Calculations on Ga4GeS4 (space group Pa-3) with r2SCAN yield a bulk modulus of 44 GPa. Calculations on CrCu3Te4 (space group P-43m) with r2SCAN yield a bulk modulus of 30 GPa. With r2SCAN, we obtain for RuLa4Si5O18 (space group P1) a bulk modulus of 79 GPa. With r2SCAN, we obtain for Pa3LiO8 (space group C2) a bulk modulus of 157 GPa. With r2SCAN, we obtain for CrNbO4 (chromium niobate) (space group I41md) a bulk modulus of 225 GPa. Experimentally, CrNbO4 (alloy, P42/mnm) has a bulk modulus of 180 GPa. With r2SCAN, we obtain for Ti2Ge (space group Pnma) a bulk modulus of 130 GPa. Calculations on DyBiTe (space group P4/nmm) with r2SCAN+rVV10 yield a bulk modulus of 65 GPa. Calculations on rock-salt dysprosium bismuthide with r2SCAN+rVV10 yield a bulk modulus of 62 GPa. With r2SCAN+U, we obtain for Co7O12As2 (space group Imma) a bulk modulus of 163 GPa. Calculations on rhombohedral CuLaO3 with r2SCAN+rVV10 yield a bulk modulus of 182 GPa. Calculations on La4P2I3 (space group P-3m1) with r2SCAN+rVV10 yield a bulk modulus of 34 GPa. Calculations on Mo2LaSi2C (space group P4/mmm) with r2SCAN yield a bulk modulus of 174 GPa. Calculations on InCoSc2 (space group P4/mmm) with r2SCAN yield a bulk modulus of 85 GPa. Calculations on GaSbO4 (gallium antimonate) (space group Cmmm) with PBEsol yield a bulk modulus of 194 GPa. Calculations on FeNiSiO4 (space group Pnma) with r2SCAN+U yield a bulk modulus of 150 GPa. With r2SCAN+rVV10, we obtain for chalcopyrite magnesium silicon phosphide (space group I-42d) a bulk modulus of 80 GPa. With r2SCAN, we obtain for AlGa3N4 (space group Cm) a bulk modulus of 201 GPa. Calculations on Ni3Er4Si (space group Pmm2) with r2SCAN yield a bulk modulus of 87 GPa. With r2SCAN, we obtain for CoB (cobalt monoboride) (space group Pnma) a bulk modulus of 327 GPa. With r2SCAN+rVV10, we obtain for MoNb15In16O48 (space group P1) a bulk modulus of 37 GPa. With r2SCAN+rVV10, we obtain for AlHf3N (space group Cmcm) a bulk modulus of 166 GPa. In experiments on AlHf3N (phase not stated), the bulk modulus is 149 GPa (ceramic). With r2SCAN, we obtain for Pd2Pt3 (space group I4/mmm) a bulk modulus of 230 GPa. With r2SCAN, we obtain for ReW7Zr24N48 (space group Cm) a bulk modulus of 187 GPa. With r2SCAN+U, we obtain for Ba2MnTiO5 (space group Ima2) a bulk modulus of 87 GPa.